DFT results

| Compound | Space group | Case | Theory | Remark | Result | experimental value |
|---|---|---|---|---|---|---|
| Y2CuGa8 | P4/mmm | - | PET-OMat-S (machine-learned potential) | - | formation energy -0.41 eV per atom | - |
| rubidium antimonide (Rb₃Sb) | Fm3̄m, No. 225 | at a pressure of 2 GPa | DFT-LDA | - | directionally averaged hole effective mass (harmonic mean) 0.668 m_0 | - |
| ordered Ba₀.₅Ca₀.₅ZrO₃ | P4/mmm, No. 123 | - | PBE0@PBE | - | calculated direct gap Eg,dir 6.167 eV | - |
| scandium indium oxide (ScInO₃) | R3c, No. 161 | +1% (0001) biaxial strain | DFT-LDA | - | calculated direct gap Eg,dir 2.745 eV | - |
| titanium silicide (TiSi) | Cmmm, No. 65 | +3% (001) biaxial strain | DFT-LDA | - | mean atomic volume 14.3 Å3/atom | - |
| Sr2TiMoO6 | I4/m | - | HSE06 hybrid DFT | - | maximum spin magnetic moment on a single atom 0.907 μB | - |
| ordered Ta₀.₅Nb₀.₅C | R3̄m, No. 166 | - | GGA-PBE | - | mean atomic volume 11.2 Å3/atom | - |
| La2GaAl2As | Imm2 | +2.4% biaxial strain in the (001) plane | GGA-PBE | - | mean atomic volume 24.9 Å3/atom | - |
| tin nitride (Sn₃N₄) | I4̄3d, No. 220 | - | HSE06@PBE | - | calculated direct gap Eg,dir 0.644 eV | Sn3N4 (γ, spinel, Fd-3m): band gap = 1.55 eV |
| α-Ge₃N₄ | - | - | r2SCAN meta-GGA | without LO-TO splitting | ω_max(Γ) 900 1/cm | Ge3N4 (Fd-3m): highest zone-centre phonon = 856 cm⁻¹ (powder, Raman spectroscopy) |
| CdSe | P3221 | - | PBE+D3(BJ) | - | elastic constant C33 69.48 GPa; elastic constant C44 15.33 GPa; polycrystalline P-wave velocity 2.623 km s⁻¹; speed of sound (shear waves, polycrystal) 1.611 km s⁻¹; Debye temperature ΘD from the average sound velocity 183.1 K | CdSe (P63mc): longitudinal speed of sound = 3.68 km/s (polycrystal, 295 K, ultrasonic pulse-echo), Debye temperature = 181 K; CdSe (hexagonal, class 6mm, P63mc): transverse speed of sound = 1540 m/s (piezoelectrically stiffened shear mode v4D) |
| wurtzite AlAs | P6₃mc, No. 186 | -1.5% (0001) biaxial strain | GGA-PBEsol | - | out-of-plane strain ε⊥ for the (0001) orientation 0.765 % | - |